Calculated properties

Calculations on L10 FePt (space group No. 123) with DFT-r2SCAN yield a V/N of 13.9 A^3/atom. Measurements on FePt (P4/mmm) find a volume of 13.70 Å³/atom (diffraction).
With HSEsol, we obtain for scheelite CaWO4 a V/N of 12.6 A^3/atom. When it is measured, the volume is 13.04 Å³/atom (298 K, diffraction).
Calculations on alpha-VIr with PBE0 yield a V/N of 13.6 A^3/atom. As measured, it has a volume of 13.67 Å³/atom (diffraction).
Calculations on UAs2 (space group P4/nmm) with PBE+D3 yield a V/N of 20.3 A^3/atom. Measurements on it find a volume of 21.15 Å³/atom (diffraction).
With revTPSS, we obtain for bcc Nb a V/N of 17.7 A^3/atom. In experiments on it, the volume is 18.07 Å³/atom (diffraction).
Calculations on tetragonal CeVO4 (space group No. 141) with PBE0 yield a V/N of 14.8 A^3/atom. Experiment gives CeVO4 (I41/amd) a volume of 14.83 Å³/atom (diffraction).
With RPBE, we obtain for wolframite-type MnMoO4 (space group No. 13) a V/N of 11.9 A^3/atom. In experiments on MnMoO4 (C2/m), the volume is 14.23 Å³/atom (diffraction).
With AM05, we obtain for CaFe4Sb12 skutterudite a V/N of 21.8 A^3/atom.
With r2SCAN+rVV10, we obtain for antifluorite Be2B (space group No. 225) a V/N of 8.0 A^3/atom. Experiment gives it a volume of 8.49 Å³/atom (diffraction).
Calculations on Ce1 Si1 (space group No. 62) with DFT-PBEsol yield a V/N of 22.3 A^3/atom. In the lab, it shows a volume of 24.42 Å³/atom (diffraction).
Calculations on wakefieldite-(Nd) (NdVO4) with BLYP yield a V/N of 15.3 A^3/atom. In experiments on it, the volume is 14.39 Å³/atom (diffraction).
With r2SCAN+D4, we obtain for ε-Cu3Sn (space group Cmcm) a V/N of 13.8 A^3/atom. As measured, it has a volume of 14.27 Å³/atom (293 K, diffraction).
With DFT-r2SCAN, we obtain for Cr2 O4 Si1 (space group No. 70) a V/N of 10.9 A^3/atom. Measurements on it find a volume of 10.89 Å³/atom (diffraction).
Calculations on CeWO4Cl (space group Pc) with BLYP yield a V/N of 17.1 A^3/atom. Experiment gives CeWO4Cl (Pc) a volume of 15.78 Å³/atom (298 K, diffraction).
Calculations on Hg1 Te1 (space group No. 216) with B3LYP yield a V/N of 37.7 A^3/atom. Experimentally, it has a volume of 34.01 Å³/atom (diffraction).
Calculations on beta-PbF2 with DFT (LDA) yield a V/N of 16.4 A^3/atom. In experiments on it, the volume is 17.38 Å³/atom (diffraction).
With rev-vdW-DF2, we obtain for Ce3 Ga3 Ge2 O10 S3 (space group No. 190) a V/N of 15.6 A^3/atom.
With B3LYP, we obtain for B2 HfRu (space group Pm-3m) a V/N of 17.4 A^3/atom. Measurements on it find a volume of 16.77 Å³/atom (diffraction).
With DFT-PBEsol, we obtain for NdB6 (space group Pm-3m) a V/N of 9.9 A^3/atom. As measured, it has a volume of 10.05 Å³/atom (diffraction).
With BEEF-vdW, we obtain for orthorhombic SiP a V/N of 22.4 A^3/atom. In the lab, SiP (Cmc21) shows a volume of 20.64 Å³/atom (293 K, diffraction).
Calculations on Ti2AlN (space group P63/mmc) with HSEsol yield a V/N of 12.6 A^3/atom.
With DFT-r2SCAN, we obtain for Ba3MgTa2O9 (space group P-3m1) a V/N of 13.7 A^3/atom. Measurements on it find a volume of 13.65 Å³/atom (diffraction).
Calculations on Ge1 K4 P4 S12 (space group No. 15) with r2SCAN+D3 yield a V/N of 25.3 A^3/atom. In the lab, Ge1 K4 P4 S12 (C2/c) shows a volume of 25.91 Å³/atom (293 K, diffraction).
With BLYP, we obtain for Cu1 K2 Nb1 S4 (space group No. 70) a V/N of 29.6 A^3/atom. Experiment gives it a volume of 26.50 Å³/atom (diffraction).
With DFT-PBEsol, we obtain for spinel HgCr2Se4 a V/N of 21.8 A^3/atom.
With DFT-PBEsol, we obtain for double perovskite Cs2NaFeCl6 (space group Fm-3m) a V/N of 27.0 A^3/atom. As measured, it has a volume of 27.64 Å³/atom (300 K, diffraction).
Calculations on Ba2 O7 Si2 Zn1 (space group No. 15) with DFT-PBEsol yield a V/N of 14.7 A^3/atom. In experiments on it, the volume is 14.81 Å³/atom (293 K, diffraction).
Calculations on löllingite-type RuAs2 with SCAN yield a V/N of 16.6 A^3/atom. Experimentally, it has a volume of 16.61 Å³/atom (diffraction).
Calculations on CuCrO2 (space group R-3m) with r2SCANh yield a V/N of 10.8 A^3/atom. As measured, CuCrO2 (R-3m) has a volume of 10.91 Å³/atom (diffraction).
Calculations on Cr1 Cs2 O4 (space group No. 62) with r2SCAN+D4 yield a V/N of 21.0 A^3/atom. As measured, Cr1 Cs2 O4 (Pnma) has a volume of 20.71 Å³/atom (diffraction).
With r2SCANh, we obtain for Al1 Au2 Hf1 (space group No. 225) a V/N of 17.7 A^3/atom.
Calculations on delafossite PdCrO2 with BLYP yield a V/N of 11.9 A^3/atom.